First-principles data

r²SCAN predicts that NiAg₂CuSn₂ in Immm, No. 71 has a volume of 17.9 Å³ per atom.

HSE06 predicts that HfZr₆In in Amm2, No. 38 ([001] axis strained uniaxially by +0.8%) has a volume of 23.0 Å³ per atom.

SevenNet-0 (machine-learned potential) predicts that Cd5S4Te in I-4 (remark: without LO-TO splitting) has a highest zone-center phonon of 255 cm⁻¹.

PBEsol gives Ba₂AuO₂F in R-3m, No. 166 a bulk modulus of 47 GPa.

TM gives VNb5Sn2 in P-4m2 a density of states within about 0.2 eV of the Fermi level of 1.492 states/eV per atom.

r²SCAN predicts that ordered Cd₀.₅Zn₀.₅CuO₂ in Cmmm, No. 65 has a density of states within about 0.2 eV of the Fermi level of 0.411 states/eV per atom.

r²SCAN gives LaYAl2O6 in Imm2 a volume of 10.5 Å³ per atom.

r²SCAN gives ordered InP₀.₈Sb₀.₂ in R3m, No. 160 a formation energy of -0.30 eV per atom.

In experiments on Y2Cu2O5 (Pna21), the formation enthalpy is -2210 kJ/mol, or -2.545 eV/atom (powder, 298.15 K). r²SCAN gives Y₂Cu₂O₅ in P4₂/m, No. 84 a formation energy of -2.42 eV per atom.

Experimentally, unstrained Pd2Si (P-62m) has a volume of 13.94 Å³/atom (diffraction). HSE06 gives Fe2P-type Pd₂Si ((11-20) biaxial strain, ε = -2%) a volume of 13.8 Å³ per atom.

WC predicts that Fe₂ZnSi in P4/mmm, No. 123 (remark: doubtful: it includes the strain energy of another functional's geometry) has a formation energy of -0.23 eV per atom.

PBEsol gives GeRhF₆ in R-3, No. 148 a formation energy of -1.86 eV per atom.

HSE03 gives HfRhP in Pnma, No. 62 ((001) biaxial strain, ε = +1.5%) a volume of 15.2 Å³ per atom.

r²SCAN predicts that Cd2Zn3Se3Te2 in R3m has a volume of 27.5 Å³ per atom.

HSE06 gives SrPbCr₂O₈ in I-4m2, No. 119 an elastic constant C33 of 174.4 GPa, an elastic constant C44 of 19.56 GPa, a Poisson's ratio (Hill average) of 0.360, a longitudinal speed of sound in a polycrystal of 4.289 km/s, a transverse speed of sound in a polycrystal of 2.005 km/s and an elastic Debye temperature of 268.4 K.

r²SCAN gives In2AlN3 in P3m1 (+1.5% uniaxial strain along [0001], other dimensions held) a calculated smallest direct gap of 0.603 eV.

r2SCAN+D4 gives C16H4Br4N4 in P-1 (+1.2% biaxial strain in the (100) plane) (remark: doubtful) a hole mass (harmonic mean over directions) of 1.208 m_e.

Experiment gives unstrained TiNiSi (Pnma) a volume of 13.19 Å³/atom (diffraction). CHGNet 0.3.0 (machine-learned potential) gives orthorhombic TiNiSi in Pnma, No. 62 ([100] axis strained uniaxially by -1%) a volume of 13.2 Å³ per atom.

LAK gives NiAuPd3In in P-6m2 (remark: doubtful: the average over energy may be far from the value at the Fermi level itself, and can even change the other way) a density of states within about 0.2 eV of the Fermi level of 0.367 states/eV per atom.

HSE06 gives YPd2Al3 in P6/mmm a volume of 17.5 Å³ per atom.

r2SCAN0 predicts that ordered Mg₀.₄Cd₀.₄Zn₀.₂S in Imm2, No. 44 has a calculated smallest direct gap of 4.090 eV and a median energy of the optical transitions of 8.618 eV.

SOGGA gives ScVO3 in Pnma (+1% uniaxial strain along [010]) a magnetic moment of 0.40 μB per atom.

HSE06 predicts that FePt₂Ni in P4/mmm, No. 123 (+4.5% shear deformation between [110] and [001]) (remark: doubtful: the cells may be in different spin or electronic states, so their differences needn't come from the stated change) has a magnetic moment of 1.37 μB per atom.

OFR2 predicts that Au2CuSnTe4 in I-42m has a formation energy of -0.09 eV per atom.

PBEsol gives CdH₁₂TeO₉ in R3, No. 146 a bulk modulus of 39 GPa.

HSE06 predicts that ordered Sn₂HgS₁.₅Te₁.₅ in Pm, No. 6 has a lattice constant a of 7.570 Å, a lattice constant b of 4.373 Å, a lattice constant c of 11.07 Å, a density of 6.293 g/cm³, a mean distance to the nearest neighbour of 2.710 Å and a β of the conventional cell of 102.8 °.

PET-OMat-S (machine-learned potential) gives MnFe₃ in P6₃/mmc, No. 194 a bulk modulus of 176 GPa.

When GaSb (cubic, F-43m) is measured, the Young's modulus is 76 GPa (298 K). When GaSb (zincblende, F-43m) is measured, the shear modulus is 35.4 GPa (isotropic polycrystal average). optPBE-vdW gives GaSb in Pa-3, No. 205 a density of states within about 0.4 eV of the Fermi level of 0.218 states/eV per atom, a shear modulus (Hill average) of 25.60 GPa, a Young's modulus (Hill average) of 63.69 GPa, an elastic constant C11 of 73.90 GPa, an elastic constant C12 of 25.23 GPa and an elastic constant C44 of 26.48 GPa.

r²SCAN gives La3Rh4Ge4 in Immm (+3% biaxial strain in the (001) plane, other dimensions held) a mean distance to the nearest neighbour of 2.714 Å, a shortest distance from Ge to its first shell of neighbours of 2.503 Å and a longest distance from Ge to its first shell of neighbours of 2.566 Å.

HSE06 predicts that La₂TaN₃O in Immm, No. 71 has a formation energy of -1.86 eV per atom.

WC gives Ta₃PdSi₃ in C2/m, No. 12 a calculated band gap of 0.00 eV.

PBEsol predicts that Al₅NPAs₃ in Imm2, No. 44 (constrained to the Ga₅NPAs₃ lattice) has a hole mass (harmonic mean over directions) of 0.267 m_e.